First-principles data

WSe$_2$ in P$\bar{6}$m2, no. 187, biaxial ε$_∥$ = +1.5%, (0001) plane; HSE06+D3; calculated band gap 1.58 eV [measured: unstrained WSe2 (2H, P63/mmc): band gap = 1.3 eV (time-resolved ARPES)]
C10H22MgN4O16P4 in P-1; DFT (LDA) (remark: doubtful); m$_h$* (harmonic average over directions) 4.578 m0
ZnN$_6$ in C2, no. 5; vdW-DF2 (remark: doubtful); electron effective mass 1.50 m0
BaMgAg$_2$V$_2$O$_8$ in P$\bar{3}$, no. 147; hybrid DFT (HSE06); calculated band gap 4.38 eV
Zr3Ni4Ge4 in Immm; DFT (r2SCAN); lattice constant a 3.916 Å; b-axis length 6.500 Å; c-axis length 12.94 Å; ρ$_{calc}$ 8.056 g/cm^3; average nearest-neighbor distance 2.501 Å
LaYSn$_2$Sb$_2$O$_{12}$ in P31m, no. 157; DFT (r2SCAN); calculated minimum vertical band gap 2.725 eV
YbRuS$_3$ in Pnma, no. 62; SevenNet-0 (machine-learned potential) (remark: doubtful: it relaxed to a cell whose proportions differ from the given one's by over 8%); lowest optical phonon frequency at Γ (imaginary shown as negative) 54.38 cm-1
C6H6S6 in P21/c, at 6 GPa; HSE06+D3; longest C–neighbour distance in the first coordination sphere 1.092 Å; relative volume change -22.54 %